{"compound": "tetragonal HfZrSi2O8", "space_group": "I-4m2, No. 119", "system": "biaxially strained by +1.6% in the (001) plane", "method": "LAK", "calculated minimum direct band gap [eV]": 5.372}
{"compound": "La2YAl3O9", "space_group": "Cmmm", "system": "+1.6% biaxial strain in the (001) plane, other dimensions held", "method": "DFT (PBE)", "calculated minimum direct band gap [eV]": 3.367}
{"compound": "wurtzite gallium(III) phosphide", "system": "biaxially strained by -0.8% in the (10-10) plane", "method": "GLLB-SC", "calculated minimum direct band gap [eV]": 2.047, "measured": "GaP (P63mc): band gap 2.19 eV (nanostructure, film, 10 K, photoluminescence excitation)"}
{"compound": "monoclinic Mg5ZnS6", "space_group": "C2/m, No. 12", "system": "uniaxially strained by -2% along [100]", "method": "HSE06@PBE", "calculated minimum direct band gap [eV]": 3.219}
{"compound": "cubic HfS2 (hafnium disulphide)", "space_group": "Fd-3m, No. 227", "system": "biaxially strained by -1% in the (111) plane", "method": "PBE0@PBE", "calculated minimum direct band gap [eV]": 2.143}
{"compound": "cubic MgTe (magnesium telluride)", "space_group": "Fm-3m, No. 225", "method": "GW (G₀W₀@PBEsol)", "calculated minimum direct band gap [eV]": 3.134, "measured": "MgTe (F-43m): band gap 3.5 eV (quoted in the Experimental column of Table 1)"}
{"compound": "GeSe (germanium monoselenide)", "system": "2D form, ε_biax = +3.2% in plane", "method": "DFT-LDA", "calculated minimum direct band gap [eV]": 1.088}
{"compound": "Cs2PtCl6", "space_group": "Fm-3m", "method": "HSEsol", "calculated minimum direct band gap [eV]": 3.430, "measured": "optical gap 2.16 eV (powder)"}
{"compound": "orthorhombic Cs2Pb2Br3I3", "space_group": "Pmmm, No. 47", "system": "pressurized to 0.5 GPa", "method": "HSE06@PBE", "calculated minimum direct band gap [eV]": 1.531, "measured": "Cs2Pb2Br3I3 (alloy, Pnma): band gap 2.17 eV (film, 295 K, optical absorption)"}
{"compound": "BiSb3Te6", "system": "2D form", "method": "HSE06 hybrid DFT", "calculated minimum direct band gap [eV]": 1.253}
{"compound": "tetragonal ordered ZnS0.5Se0.5", "space_group": "P-4m2, No. 115", "system": "(001) biaxial strain, ε_∥ = -2.4%, ε_⊥ = 0", "method": "DFT (PBE)", "calculated minimum direct band gap [eV]": 1.824}
{"compound": "scheelite-type NaO4I", "space_group": "I41/a", "system": "+3% biaxial strain in the (001) plane", "method": "HSE06@PBE", "calculated minimum direct band gap [eV]": 3.997}
{"compound": "orthorhombic SnGa2O4", "space_group": "Ama2, No. 40", "system": "shear strain of +6.75% between the [001] and [100] directions", "method": "HSE06@PBE", "calculated minimum direct band gap [eV]": 4.080}
{"compound": "monoclinic BaPbTi2O6", "space_group": "Cm, No. 8", "system": "lattice fixed to that of BaPbZr2O6", "method": "r2SCAN meta-GGA", "remark": "doubtful: a control may not isolate what it is meant to, or may not be quite as described", "calculated minimum direct band gap [eV]": 3.645}
{"compound": "trigonal Sn2PtS4Se2", "space_group": "P3m1, No. 156", "system": "pressurized to 1 GPa", "method": "HSE06 hybrid DFT", "calculated minimum direct band gap [eV]": 1.791}
{"compound": "LaLuAl2O6", "space_group": "Imm2", "method": "PBE0@PBE", "calculated minimum direct band gap [eV]": 7.093}